Simulation summary

formula & symmetry & case & theory & remark & result & experiment \\
\hline
NaTlSb2S4 & C2/m & - & PET-OMAD-S (machine-learned potential) & - & formation energy -0.5 eV atom⁻¹ & - \\
CaCd2P2 & P-3m1 & - & GGA-PBE & - & ρ_calc 4.764 g/cc; mean nearest-neighbour (NN) spacing 2.712 Å; a-axis length 4.316 Å; unit-cell edge length c 7.062 Å; ⟨dNN⟩ (P site, 7-fold coordination) 2.823 Å & density 4.87 g/cm³ (CaAl2Si2 type, X-ray density, X-ray diffraction), a = 4.277, c = 7.031 Å (CaAl2Si2 type, X-ray diffraction) \\
D022 VAl3 & - & +2.4% equibiaxial strain in (001) & r2SCAN+rVV10 & - & volume per atom 15 Å3/atom & - \\
AlSb & - & -1.5% equibiaxial strain in (001) & LDA & without LO-TO splitting & maximum zone-center phonon frequency (no LO-TO splitting) 324 cm^-1 & unstrained AlSb (F-43m): highest zone-centre phonon 319 cm⁻¹ (infrared reststrahlen reflectivity) \\
Sb2AsPSe8 & - & atomically thin sheet & r2SCAN+D4 & - & EA 4.7 eV & - \\
MnI2 & C2/m & uniaxial strain ε = +0.8% along [010] & SCAN & - & net magnetic moment μ 0.0 μB per atom & - \\
A15 Nb3Ge & Pm-3n & - & GGA-PBEsol & - & density of states N(E) averaged over approximately EF ± 0.2 eV 1.373 states/eV per atom & - \\
Cu4InGe & P-6m2 & - & PET-MAD-S 1.6 (machine-learned potential) & - & formation energy 0.1 eV atom⁻¹ & - \\
KTaO3 & Pm-3m & -4.5% uniaxial strain along [111], other dimensions held & rVV10 & doubtful: the result may have an error that comes from the set-up or the analysis & electron effective mass 0.40 m0 & unstrained KTaO3 (perovskite, Pm-3m): electron mass 0.8 m_e (density-of-states, Seebeck coefficient) \\
Cu6GaBi & P-6m2 & - & PET-OMat-S (machine-learned potential) & without LO-TO splitting & maximum zone-center phonon frequency (no LO-TO splitting) 209 cm^-1 & - \\
PdNi3Ge4 & Pm & -0.8% biaxial strain in the (010) plane & LDA & - & volume per atom 14 Å3/atom & - \\
TaMo3 & R-3m & - & GGA-PBE & - & density of states N(E) averaged over approximately EF ± 0.2 eV 0.466 states/eV per atom; avg. Fermi velocity vF 7.294 10⁵ m/s & - \\